CoFe$_3$Pa$_2$ (space group Cmcm, #63)
functional: DFT-r2SCAN
volume: 15 Å³/atom

CoAl2BO6 (space group Pnma)
functional: r2SCAN+U
volume: 9 Å³/atom

MoNbGeSi$_3$ (space group P4mm, #99)
functional: DFT-r2SCAN
volume: 14 Å³/atom

Sr$_2$Ba$_3$Ge$_2$N$_6$ (space group C2/c, #15)
functional: DFT-HSE06
volume: 19 Å³/atom

CdAg$_2$P$_8$ (space group P2$_1$/c, #14)
functional: r2SCAN+rVV10
volume: 19 Å³/atom

VCoSi (space group Pnma)
functional: DFT-r2SCAN
volume: 12 Å³/atom
experimental value: volume = 12.23 Å³/atom (293 K, diffraction)

half-Heusler MgNaP
functional: DFT-r2SCAN
volume: 21 Å³/atom

LaZn2 (space group P63/mmc)
functional: DFT-r2SCAN
volume: 21 Å³/atom
experimental value: LaZn2 (Imma): volume = 23.00 Å³/atom (diffraction)

MoZr$_2$C$_3$ (space group P6$_3$/mmc, #194)
functional: DFT-r2SCAN
volume: 12 Å³/atom

Al$_4$Be$_2$Rh (space group Cmcm, #63)
functional: DFT-r2SCAN
volume: 14 Å³/atom

CsSb (space group Pnma, #62)
functional: r2SCAN+rVV10
volume: 45 Å³/atom
experimental value: CsSb (P212121): volume = 46.16 Å³/atom (diffraction)

LuGdO$_3$ (space group R$\bar{3}$, #148)
functional: DFT-r2SCAN
volume: 14 Å³/atom

Si$_2$O$_3$Br$_2$ (space group R3, #146)
functional: DFT-r2SCAN
volume: 21 Å³/atom

Cs3SrSiS4I (space group P21/c)
functional: DFT-r2SCAN
volume: 36 Å³/atom

CoSbTe (space group Pmn2$_1$, #31)
functional: DFT-r2SCAN
volume: 21 Å³/atom

Cd$_2$OSe (space group I$\bar{4}$2d, #122)
functional: DFT-r2SCAN
volume: 22 Å³/atom

Cs2ZnPb (space group P63/mmc)
functional: DFT-HSE06
volume: 59 Å³/atom

GeSi$_4$As$_4$ (space group Pa$\bar{3}$, #205)
functional: r2SCANh
volume: 22 Å³/atom

BiPdW$_7$Ti (space group P4/nmm, #129)
functional: DFT-r2SCAN
volume: 17 Å³/atom

CdZn3O4 (space group P-4m2)
functional: DFT-HSE06
volume: 13 Å³/atom

SiS$_2$ (space group I4$_1$/acd, #142)
functional: r2SCAN+rVV10
volume: 23 Å³/atom
experimental value: SiS2 (I-42d): volume = 21.34 Å³/atom (diffraction)

ZnAcAsO (space group R$\bar{3}$m, #166)
functional: DFT-HSE06
volume: 21 Å³/atom

SrIr2O6 (space group C2/m)
functional: DFT-r2SCAN
volume: 14 Å³/atom

(NO)(BF4) (space group Pnma)
functional: HSE06+D3
volume: 13 Å³/atom